r2SCAN meta-GGA predicts that AgMgNiY2 (Cmmm, #65) (remark: doubtful) has a density of states within about 0.2 eV of the Fermi level of 0.638 states/eV per atom.
DFT (PBE) gives Ba3Bi2O9Sr (P-3m1, #164) a calculated smallest direct gap of 0.471 eV.
MACE-MPA-0 (machine-learned potential) gives ordered Mg0.8Zn0.2Se (I4/m, #87) a shear modulus (Hill average) of 40.17 GPa, a Young's modulus (Hill average) of 99.50 GPa, an elastic constant C11 of 114.3 GPa, an elastic constant C12 of 37.15 GPa, an elastic constant C13 of 37.81 GPa and an elastic constant C33 of 116.7 GPa.
DFT-LDA predicts that stishovite (silica) (P42/mnm, #136) has a calculated smallest direct gap of 5.682 eV. In the lab, it shows an optical gap of 8.75 eV (single crystal, 290 K, optical absorption threshold).
DFT (PBEsol) gives ordered Mg0.25Zn0.75O (Pm, #6) (ε_biax = +0.75% in the (010) plane) a calculated band gap of 1.0 eV. As measured, Mg0.25Zn0.75O (alloy, wurtzite, P63mc) has a band gap of 3.8 eV (film, 300 K, optical absorption).
r2SCAN meta-GGA gives Cd2HgS3 (I-4m2, #119) (+2% equibiaxial strain in (001), other strain components zero) (remark: without LO-TO splitting) a top optical phonon of 265 cm⁻¹.
optB88-vdW predicts that Sn2GeTe3 (P-3m1) (+1% biaxial strain in the (11-20) plane) has a calculated band gap of 0.0 eV.
optB88-vdW predicts that SnSi3C2Ge2 (Pm) (at 20 GPa) has a density of states within about 0.2 eV of the Fermi level of 0.212 states/eV per atom.
DFT (PBE) gives KO6ScTi2 (Amm2, #38) an energy of formation of -2.9 eV per atom.
SevenNet-0+D3(BJ) (machine-learned potential) predicts that inverse perovskite InNTi3 (+1.5% strain applied along the [110] axis) (remark: without LO-TO splitting) has a top optical phonon of 341 cm⁻¹.
rSCAN gives a nanosheet of GeS (germanium monosulfide) (under an in-plane biaxial strain of +3%) (remark: doubtful: it relaxed to a cell whose proportions differ from the given one's by over 8%) an energy relative to the unstrained cell of 9.669 meV/atom and a mean in-plane stress, positive in tension of 1.286 N/m.
DFT (PBE) gives In4Mn2Tm5 (Pbam, #55) a lattice constant a of 8.032 Å, a lattice constant b of 18.21 Å and a lattice constant c of 3.556 Å.
LAK predicts that Al5Ta3 (Pmmm, #47) (ε_biax = +1.2% in the (010) plane) has a calculated band gap of 0.0 eV.
DFT-LDA gives Al4Co3Ni (R3, #146) (uniaxial [11-20] strain of -1.5%, laterally clamped) a density of states within about 0.2 eV of the Fermi level of 0.766 states/eV per atom.
GFN1-xTB (tight binding) predicts that ordered AlP0.75As0.25 (Amm2, #38) has a bulk modulus of 69 GPa.
PET-OMat-S (machine-learned potential) predicts that NiPtRuSi6 (P3m1, #156) has a volume of 15 Å³ per atom.
rev-vdW-DF2 predicts that Ge2Sc2Te5 (P-3m1, #164) (ε_biax = +2% in the (0001) plane) has an energy relative to the unstrained cell of 5.887 meV/atom and a mean in-plane stress, positive in tension of 1.596 GPa.
PBE0 gives F4FeLi (I41/amd, #141) (remark: not the ground state) a net moment of 0.8 μB per atom.
SCAN predicts that CsI2Tl (P-3m1, #164) has a lowest optical phonon at the zone centre (negative if imaginary) of 29.65 cm⁻¹.
RPBE predicts that N6NbTi2W3 (P3m1, #156) has an energy of formation of -0.6 eV per atom.
PET-MAD-S 1.6 (machine-learned potential) predicts that Ag2CuSn (P21/m, #11) (ε_biax = +2% in the (001) plane) has an energy relative to the unstrained cell of 2.388 meV/atom and a mean in-plane stress, positive in tension of 1.165 GPa.
GW (G0W0@PBE) predicts that cubic strontium titanate (Pm-3m, #221) (ε_biax = +0.75% in the (001) plane) has a calculated smallest direct gap of 3.626 eV. When unstrained SrTiO3 (Pm-3m) is measured, the smallest direct gap is 3.85 eV (spectroscopic ellipsometry at room temperature).
DFT (PBEsol) predicts that CoCs2F6Li (R-3m, #166) has a largest spin moment on one atom of 2.974 μB.
DFT-LDA gives GaIn2Sb3 (I-4m2, #119) a lowest optical phonon at the zone centre (negative if imaginary) of 39.19 cm⁻¹.